Computed values

| crystal | space group | system | measured | method | remark | result |
|---|---|---|---|---|---|---|
| Sc₂AlN₃ | P3̄m1 | P3̄m1 atomic arrangement with 17% mixed pairs | - | DFT-PBEsol | - | formation energy from the elements -1.8 eV/atom |
| Ni₂GeSi | P2₁/m | under biaxial strain of +1.6% in the (100) plane | - | MACE-MPA-0 (machine-learned potential) | - | elastic strain energy 3.386 meV per atom; average in-plane normal stress (+ tensile, − compressive) 2.604 GPa |
| ScGaAl2O6 | R3 | - | - | GW (G₀W₀@PBE) | - | computed min. direct gap 6.779 eV |
| Ru₇Co | P4/mmm | [001] axis strained uniaxially by +0.8% | - | SevenNet-l3i5 (machine-learned potential) | - | V/N 14 Å³/atom |
| hexagonal barium titanium sulfide | P6₃/mmc | - | a = 6.756, c = 5.798 Å (diffraction) | DFT-r2SCAN | - | cell length a 6.777 Å; unit-cell parameter c 5.845 Å; volumetric mass density 4.019 g/cm3; mean nearest-neighbour distance 2.619 Å |
| Mo₃WS₈ | Imm2 | under biaxial strain of +2% in the (010) plane | - | GFN1-xTB (tight binding) | doubtful: it relaxed to a cell whose proportions differ from the given one's by over 8% | V/N 18 Å³/atom |
| Cs₂TaNbO₆ | P4/mmm | - | - | DFT-PBEsol | doubtful | direction-averaged hole mass mh (harmonic mean) 0.572 mₑ |
| CuSe | P4/nmm | - | CuSe (klockmannite (α), P63/mmc): density = 5.99 g/cm³ | PBE+D3(BJ) | - | volumetric mass density 6.552 g/cm3; mean nearest-neighbour distance 2.431 Å; cell length a 3.710 Å; unit-cell parameter c 5.248 Å; closest interatomic contact involving copper 2.431 Å |
| LuBa2Cu3O6 | P4/mmm | +1% biaxial strain in the (110) plane | - | PET-OMat-S (machine-learned potential) | - | elastic strain energy 1.593 meV per atom; average in-plane normal stress (+ tensile, − compressive) 1.673 GPa |
| molybdenum ditelluride | - | isolated sheet, +1% in-plane uniaxial strain perpendicular to the shortest lattice vector | - | DFT (LDA) | - | electron work function 4.8 eV |
| Ge₂BiSbTe₅ | P3m1 | - | - | DFT (LDA) | doubtful: it includes the strain energy of another functional's geometry | formation energy from the elements -0.1 eV/atom |
| Zn₅S₄Se | R3m | [112̄0] axis strained uniaxially by -2.25% | - | DFT-PBE | - | direction-averaged hole mass mh (harmonic mean) 0.397 mₑ; elastic strain energy 3.049 meV per atom; uniaxial tensile stress (negative in compression) -2.004 GPa |
| Te₂Ta₂S₉ | Fdd2 | - | - | MACE-MPA-0+D3(BJ) (machine-learned potential) | - | bulk modulus B0 27 GPa |
| GdYPt₂Pb₂ | R3m | - | - | DFT-PBEsol | - | magnetic moment 1.2 μ_B/atom |
| Cu₂Co₅Ni | P4/mmm | - | - | PET-OMat-S (machine-learned potential) | - | bulk modulus B0 174 GPa |
| Ni₄SiHf₃ | Pm | - | - | PET-OMat-S (machine-learned potential) | - | Hill shear modulus 38.83 GPa; polycrystalline Young's modulus (Hill) 107.5 GPa; isotropic Poisson ratio (VRH) 0.384; polycrystalline longitudinal sound velocity 4.322 km s⁻¹; aggregate shear-wave velocity VS 1.876 km s⁻¹; elastic Debye temperature θD 255.7 K |